{"formula": "CaInVF6", "sg": "P312", "xc": "PBEsol", "lattice parameter a [Å]": 5.677, "crystallographic density Dx [g cm⁻³]": 3.393, "average nearest-neighbour interatomic distance [Å]": 2.065}
{"formula": "Al3PAs2", "sg": "Cmc21", "xc": "r2SCAN+SOC", "theoretical E_gap [eV]": 2.11}
{"formula": "ordered Ga0.5Al0.5P", "sg": "P3m1", "xc": "PBEsol", "C33 [GPa]": 180.4, "C44 [GPa]": 38.47, "ν_VRH": 0.265, "hardness (Vickers, empirical estimate) [GPa]": 7.209, "longitudinal wave speed cL in a polycrystal [km s⁻¹]": 6.781, "transverse sound velocity vt of the polycrystalline aggregate [km s⁻¹]": 3.836}
{"formula": "chalcopyrite MgSiP2", "sg": "I-42d", "xc": "PBEsol", "formation energy from the elements [eV per atom]": -0.42}
{"formula": "GaAl2N3", "sg": "P3m1", "case": "uniaxial strain ε = -3% along [0001]", "xc": "TASK", "theoretical minimum direct band gap [eV]": 4.539, "lab value": "GaAl2N3 (alloy, P63mc): band gap 4.87 eV (film, optical transmittance and reflectance)"}
{"formula": "half-Heusler ZrPtSn", "case": "uniaxial strain ε = +1.5% along [001]", "xc": "WC", "cell volume per atom [Å^3/atom]": 21.3}
{"formula": "PdAg", "sg": "Fddd", "xc": "optB86b-vdW", "near-Fermi-level density of states (DOS, window half-width ≈ 0.4 eV) [states/eV per atom]": 0.581}
{"formula": "ordered In0.2Ga0.8P0.2As0.8", "sg": "R3m", "case": "under biaxial strain of +0.75% in the (0001) plane", "xc": "DD-RSH-CAM", "theoretical minimum direct band gap [eV]": 0.847}
{"formula": "La6Ge2Se3S", "sg": "C2", "xc": "r2SCAN", "theoretical E_gap [eV]": 0.00}
{"formula": "ordered Mg0.5Cd0.5GeAs2", "sg": "I-4", "case": "uniaxial strain ∥ [100]: +2%, transverse dimensions constant", "xc": "PET-OMat-S (machine-learned potential)", "E_strain [meV per atom]": 2.522, "applied uniaxial stress (σ > 0 for tension) [GPa]": 1.524}
{"formula": "SrSbO2Cl", "sg": "Cmcm", "xc": "PBEsol", "static dielectric constant κ": 12.6}
{"formula": "ordered ScSi0.5Ge0.5S3", "sg": "R3", "xc": "MACE-MPA-0+D3(BJ) (machine-learned potential)", "lowest optical-branch frequency at the BZ center (negative for an imaginary mode) [cm⁻¹]": 98.72}
{"formula": "CuIrSiS4", "sg": "Imma", "xc": "r2SCAN+D3(BJ)", "cell volume per atom [Å^3/atom]": 16.4}
{"formula": "MgCu2In", "sg": "P4/mmm", "xc": "vdW-DF-cx", "cell volume per atom [Å^3/atom]": 16.0}
{"formula": "CaSb2SnO6", "sg": "R3", "case": "+0.75% shear strain between [1-100] and [0001]", "xc": "rMS-RPBEl", "remark": "doubtful", "E_strain [meV per atom]": 0.027, "τ [GPa]": 0.054}
{"formula": "Sn2Cd3SSe4", "sg": "R3m", "case": "on the lattice of Sn2Ge3SSe4", "xc": "HISS", "remark": "doubtful: it relaxed to a cell whose proportions differ from the given one's by over 8%", "theoretical E_gap [eV]": 0.88}
{"formula": "BiAsSe2Te", "sg": "P21/m", "case": "P = 3 GPa", "xc": "r2SCAN+rVV10", "cell volume per atom [Å^3/atom]": 26.2}
{"formula": "Ca2PdPtN2", "sg": "Pmmm", "xc": "PBEsol", "theoretical E_gap [eV]": 0.00}
{"formula": "Ti2Ru4RhAl3", "sg": "P4mm", "xc": "r2SCAN", "basal-plane ρe-ph at 300 K [μΩ-cm]": 14.19, "phonon-limited electrical resistivity ρc at 300 K [μΩ-cm]": 19.04, "electron-phonon coupling parameter": 0.327, "electron mean free path at 300 K [nm]": 9.829}
{"formula": "Ti2Ta2Ru", "sg": "I4/mmm", "xc": "PET-OMat-S (machine-learned potential)", "C44 [GPa]": 53.65, "ν_VRH": 0.390, "longitudinal wave speed cL in a polycrystal [km s⁻¹]": 4.490, "transverse sound velocity vt of the polycrystalline aggregate [km s⁻¹]": 1.910, "θD from the mean sound velocity [K]": 252.5}
{"formula": "MnInAl2", "sg": "I4/mmm", "xc": "HSE06", "magnetic moment per atom [Bohr magnetons per atom]": 0.96}
{"formula": "Cs2BaH4", "sg": "I4/mmm", "xc": "WC", "θD from the mean sound velocity [K]": 165.5}
{"formula": "CdPb4Te5", "sg": "I4/mmm", "xc": "HSE06", "formation energy from the elements [eV per atom]": -0.44}
{"formula": "Ba2SiO4", "sg": "I4/mmm", "xc": "r2SCAN", "remark": "doubtful: two programs disagree under PBEsol", "lowest optical-branch frequency at the BZ center (negative for an imaginary mode) [cm⁻¹]": -264.1}
{"formula": "TiAl5", "sg": "C2/m", "xc": "r2SCAN", "crystallographic density Dx [g cm⁻³]": 3.159, "average nearest-neighbour interatomic distance [Å]": 2.784, "lattice parameter a [Å]": 5.021, "cell parameter along the b axis [Å]": 8.489, "lattice parameter c [Å]": 4.838, "β angle of the conventional unit cell [deg]": 111.3}
{"formula": "CaMgSn", "sg": "P4/nmm", "xc": "r2SCAN", "C44 [GPa]": 31.34, "ν_VRH": 0.207, "longitudinal wave speed cL in a polycrystal [km s⁻¹]": 4.807, "transverse sound velocity vt of the polycrystalline aggregate [km s⁻¹]": 2.921, "θD from the mean sound velocity [K]": 318.4}
{"formula": "CsMgCuSe2", "sg": "Cmme", "xc": "DD-RSH-CAM", "theoretical E_gap [eV]": 4.39}
{"formula": "SrPtZn", "sg": "P-6m2", "xc": "PBEsol", "cell volume per atom [Å^3/atom]": 22.9}
{"formula": "KSc2FeO6", "sg": "R-3", "case": "lattice parameters set to KLa2FeO6 values", "xc": "CHGNet 0.3.0+D3(BJ) (machine-learned potential)", "lowest optical-branch frequency at the BZ center (negative for an imaginary mode) [cm⁻¹]": 56.39}
{"formula": "Ni2CuAl", "sg": "P4/mmm", "xc": "PBEsol", "bulk elastic modulus [GPa]": 189}
{"formula": "Zr2TiRh9", "sg": "P-3m1", "xc": "GAM", "near-Fermi-level density of states (DOS, window half-width ≈ 0.4 eV) [states/eV per atom]": 1.017}
{"formula": "ordered AgCuAl3.5In0.5", "sg": "Fmm2", "xc": "PET-OMat-S (machine-learned potential)", "formation energy from the elements [eV per atom]": -0.06}